DFT results

compound	space group	method	remark	result	lab value
Al1 Br4 Hg2 Tl1	P1, no. 1	r²SCAN+rVV10	-	nearest neighbours (Al–Br) 2.30 Å; nearest neighbours (Hg–Hg) 3.18 Å; nearest neighbours (Tl–Hg) 3.18 Å	-
Dy1 Rb1 Te3 Zn1	Cmcm, no. 63	HSE06	4f levels left out	calculated band gap 2.06 eV	-
As4 Ni2 Sr3	C2/m, no. 12	r2SCAN	-	volume 22.5 Å³ per atom	-
BaSr2MnO5	I4/mcm	r²SCAN+U	-	gap slope with pressure -4.5 meV/GPa; calculated gap slope with log volume 0.41 eV; calculated least direct gap slope with log volume 0.42 eV; log moment slope with log volume 0.18; hydrostatic bulk modulus 89.3 GPa	-
F1 I2 La1	R3m, no. 160	r²SCAN+rVV10 shifted to the HSE06 gap	-	refractive index at 589 nm (across c) 2.14; refractive index at 589 nm (along c) 2.20	-
Cu1 Mg1 O6 Si2	C2/c, no. 15	r2SCAN	elastically unstable	density 3.87 g/cm³	-
B1 Co1	I4_1/amd, no. 141	r2SCAN	-	volume 7.7 Å³ per atom	B1 Co1 (Pnma): volume 7.86 Å³/atom (diffraction)
Al1 Ir1 Si1	Pmn2_1, no. 31	HSE06	-	calculated band gap 0.00 eV	-
Ag1 As4 Au3 Ba2	P-4m2, no. 115	r2SCAN	-	mean interband ε2 from 800 to 2500 nm 22	-
Co1 In1 O3	Pnma, no. 62	r²SCAN + spin-orbit coupling	-	valence spin splitting 0.00 meV; valence spin splitting coefficient α 0.00 eV Å; conduction spin splitting 0.00 meV; conduction spin splitting coefficient α 0.00 eV Å	-
Ca2 Ga1 Rh4 Sn3	P-4m2, no. 115	r2SCAN	-	volume 20.5 Å³ per atom	-
BaAgSi3	I4mm	r2SCAN	-	elastic constant (C11) 122 GPa; elastic constant (C12) 49.6 GPa; elastic constant (C13) 46.0 GPa; elastic constant (C33) 111 GPa; elastic constant (C44) 58.8 GPa; elastic constant (C66) 36.9 GPa	-
Ti2ZnN	Cmcm	r2SCAN	-	interband ε2 (0.5 eV) 49; interband ε2 (0.75 eV) 41; interband ε2 (1 eV) 32; interband ε2 (1.25 eV) 27; interband ε2 (1.5 eV) 26; interband ε2 (2 eV) 20	-
Co1 Ni1 Zr6	I4/mmm, no. 139	r2SCAN	-	reflectance (450 nm) 53 %; reflectance (550 nm) 58 %; reflectance (633 nm) 63 %; reflectance (650 nm) 64 %	-
Al1 Co1 La4	F-43m, no. 216	r2SCAN	-	nearest neighbours (La–Co) 2.82 Å; nearest neighbours (Al–Al) 2.86 Å; nearest neighbours (La–Al) 3.49 Å	-
Au3 Ga6 Sr2	P-62m, no. 189	r2SCAN	-	mean Bader basin volume (Sr) 18.7 Å³; mean Bader basin volume (Au) 28.0 Å³; mean Bader basin volume (Ga) 18.9 Å³	-
Ag1 F6 Ti1	P-1, no. 2	r2SCAN	-	elastic constant (C44) 24.5 GPa; elastic constant (C55) 27.9 GPa; elastic constant (C66) 16.5 GPa; elastic constant (C14) 13.0 GPa; elastic constant (C15) 6.8 GPa; elastic constant (C16) -3.4 GPa	-
Al1 F3	Im-3, no. 204	r2SCAN	-	electrons per atom (filled shells, Al 3p) 0.5; band centre from the valence band top (filled shells, Al 3p) -3.55 eV; electrons per atom (filled shells, F 2p) 5.7; band centre from the valence band top (filled shells, F 2p) -1.93 eV	-
Sr2InReN4	P-1	r2SCAN	-	electron density of states mass 2.3 m_e; effective density of conduction states at 300 K 8.8e+19 per cm³; distance to the next conduction band 0.29 eV; hole mass 1.3 m_e; hole density of states mass 2.1 m_e; effective density of valence states at 300 K 7.4e+19 per cm³	-
melilite-type Ca2ZnGe2O7	-	r2SCAN	-	electrons per atom (filled shells, O 2p) 5.2; band centre from the valence band top (filled shells, O 2p) -2.14 eV	-
YbCN3H3	P6_3/m, no. 176	r2SCAN	-	resistivity times mean free path along worst axis 178 ×10⁻¹⁶ Ω m²	-
Sr2(PO4)I	P21/c	r²SCAN shifted to the HSE06 gap	-	refractive index at 589 nm (at 7° from a) 1.77; refractive index at 589 nm (nearly perpendicular to the ab plane) 1.77; refractive index at 589 nm (along b) 1.80	-
Cl6 Na1 W1	C2/c, no. 15	r²SCAN+U+rVV10 shifted to the HSE06 gap	-	refractive index at long wavelengths 2.12; electronic permittivity 4.48; refractive index at 589 nm 2.45; birefringence at long wavelengths 0.158; birefringence at 589 nm 0.263; onset of direct absorption at 1 per μm 2.25 eV	-
CeUCu2As2O2	P4mm	r2SCAN	-	nearest neighbours (U–O) 2.29 Å; nearest neighbours (Ce–O) 2.39 Å; nearest neighbours (Cu–As) 2.45 Å	-
Sb2 Se1	P1, no. 1	r²SCAN+rVV10 shifted to the HSE06 gap	-	refractive index at long wavelengths 4.30; electronic permittivity 18.5; refractive index at 589 nm 4.30; birefringence at long wavelengths 1.340; birefringence at 589 nm 2.075; onset of direct absorption at 1 per μm 0.96 eV	-
K2 Se4 Si1 Zn1	Fddd, no. 70	r²SCAN+rVV10 shifted to the HSE06 gap	-	refractive index at 589 nm (along a) 2.30; refractive index at 589 nm (along b) 2.17; refractive index at 589 nm (along c) 2.20	-
epsilon-Cu3Sb	Pmmn, no. 59	r2SCAN	-	elastic constant (C11) 176 GPa; elastic constant (C12) 98.1 GPa; elastic constant (C13) 94.9 GPa; elastic constant (C22) 160 GPa; elastic constant (C23) 89.0 GPa; elastic constant (C33) 86.3 GPa	-
Rb2GdTmO4	P-3m1	HSE06	4f levels left out	calculated band gap 5.20 eV	-
Cs2 O2 Re1 S2	C2/c, no. 15	r²SCAN+rVV10 shifted to the HSE06 gap	-	refractive index at long wavelengths 2.07; electronic permittivity 4.27; refractive index at 589 nm 1.47; birefringence at long wavelengths 0.254; birefringence at 589 nm 0.734; onset of direct absorption at 1 per μm 1.79 eV	-
Cs2 O4 Rb2 Ru1	C2/m, no. 12	HSE06	-	calculated least direct gap 2.07 eV	-
Al1 Fe2 Ga1 Rh4	P4/mmm, no. 123	r2SCAN	-	mean Bader charge (Fe) 0.74 e; mean Bader charge (Rh) -1.00 e; mean Bader charge (Ga) 0.55 e; mean Bader charge (Al) 1.98 e	-
LaYAs	I4/mmm	r²SCAN+rVV10	-	mean Bader charge (La) 0.43 e; mean Bader charge (Y) 1.56 e; mean Bader charge (As) -1.99 e	-